beta-Si3N4: calculated and measured properties

C11
- calculated, PET-OMat-S (machine-learned potential): 399.9 GPa
- calculated, non-SCC DFTB (tight binding): 457.5 GPa
- calculated, PBE: 401.2 GPa
- calculated, PET-OMat-S+D3(BJ) (machine-learned potential): 408.4 GPa
- calculated, PET-MAD-S 1.6 (machine-learned potential): 402.4 GPa
- calculated, CHGNet 0.3.0 (machine-learned potential): 315.2 GPa
- calculated, r2SCAN: 438 GPa
- calculated, PBEsol: 407.5 GPa
- calculated, PET-OMAD-S (machine-learned potential): 395 GPa
- measured: 438 GPa (β, gas-pressure sintered polycrystal, single-crystal constants derived from X-ray elastic constants via Kröner model, X-ray diffraction)

Formation energy
- calculated, MACE-MPA-0 (machine-learned potential): -1.169 eV/atom
- calculated, PBE+D2: -1.197 eV/atom
- calculated, HSE06: -1.186 eV/atom
- calculated, PBEsol+D3: -1.424 eV/atom
- calculated, revPBE+D3(BJ): -1.176 eV/atom
- calculated, PET-OMat-S+D3(BJ) (machine-learned potential): -1.278 eV/atom
- calculated, revPBE: -1.021 eV/atom
- calculated, PBEsol: -1.257 eV/atom
- calculated, r²SCAN+SOC: -1.283 eV/atom
- calculated, PBE: -1.096 eV/atom
- calculated, WC: -1.342 eV/atom
- calculated, SevenNet-0+D3(BJ) (machine-learned potential): -1.27 eV/atom
- calculated, LDA: -1.487 eV/atom
- calculated, r2SCAN: -1.283 eV/atom
- measured: -828 kJ/mol, or -1.226 eV/atom (formation enthalpy, powder, 298.15 K, fluorine combustion calorimetry)

C12
- calculated, PET-OMat-S (machine-learned potential): 174.9 GPa
- calculated, CHGNet 0.3.0 (machine-learned potential): 142.8 GPa
- calculated, PET-OMat-S+D3(BJ) (machine-learned potential): 184.2 GPa
- calculated, PBE: 181 GPa
- calculated, r2SCAN: 197.8 GPa
- calculated, PET-OMAD-S (machine-learned potential): 186.8 GPa
- calculated, PBEsol: 190.4 GPa
- calculated, PET-MAD-S 1.6 (machine-learned potential): 183.1 GPa
- calculated, non-SCC DFTB (tight binding): 275.1 GPa
- measured: 195 GPa (single crystal, Brillouin scattering)